Calculated properties

Within LDA, tungsten(VI) dichloride dioxide (space group Cc) is found to have a calculated VBM–CBM gap of 2.00 eV. In the lab, it shows a band gap of 2.8 eV (UV-vis diffuse reflectance).
Mo3Nb2S7Se3 (space group Cm) was studied in r2SCAN+D3(BJ), where its a-axis length equals 12.49 angstrom, its b-axis length equals 3.276 angstrom, its c equals 14.64 angstrom, its density ρ equals 5.404 g/cm^3, its mean nearest-neighbor separation equals 2.443 angstrom and its β (conventional cell) equals 106.4 °.
Within mBEEF, the (11-20) face of Zn2AuY3 (space group P-3m1) (10.0 Å thick layer) is found to have a near-Fermi-level density of states (DOS, window half-width ≈ 0.2 eV) of 0.685 states/eV per atom.
diplatinum silicide (space group I4/mmm) was studied in HSE, where its near-Fermi-level density of states (DOS, window half-width ≈ 0.4 eV) equals 0.212 states/eV per atom.
Within HSE, the (110) face of La2MgCa (space group P4/mmm) (11.3 Å thick layer) is found to have a calculated VBM–CBM gap of 0.00 eV.
Within r2SCAN+SOC, the (100) face of Rh2Ca2Sb (space group C2/c) (14.4 Å thick layer) is found to have a near-Fermi-level density of states (DOS, window half-width ≈ 0.2 eV) of 0.377 states/eV per atom.
A substitutional Si impurity at the As site (Si_As) in ordered AlP0.75As0.25 (space group P3m1) (1 out of 4) was studied in GGA-PBEsol (remark: doubtful: the moment doesn't fit the electron count, so bands are partly filled on this k-mesh), where its total spin magnetic moment of the cell equals 0.556 Bohr magnetons and its highest spin moment of any atom equals 0.088 Bohr magnetons.
Within TASK, TiAgCuAl (space group P4mm) is found to have a near-Fermi-level density of states (DOS, window half-width ≈ 0.4 eV) of 0.551 states/eV per atom.
Within PET-MAD-S 1.6 (machine-learned potential), Ba4SnGeP4 (space group P21) is found to have a VRH shear modulus G of 21.05 GPa, a Young's modulus (Voigt–Reuss–Hill average) of 53.20 GPa, a maximum phonon frequency at Γ (simulation cell) of 348.8 1/cm, an alloy formation enthalpy from the P21/c parent compounds Ba2GeP2 and Ba2SnP2 of 8.542 meV per atom, a Hill-averaged Poisson ratio of 0.264 and a polycrystalline longitudinal sound velocity of 3.761 km s⁻¹.
Within r²SCAN, a neutral Sr vacancy in Sr2CaZn9 (space group C2/m) (36-atom cell) is found to have a near-Fermi-level density of states (DOS, window half-width ≈ 0.4 eV) of 0.444 states/eV per atom.
Within WC, the (10-10) face of tantalum mononitride (space group P-62m) (16.5 Å thick layer) (remark: doubtful: it includes the strain energy of another functional's geometry) is found to have a surface formation energy of 2.93 J/m2.
LiCa5 (space group P-1) was studied in r²SCAN, where its calculated VBM–CBM gap equals 0.00 eV.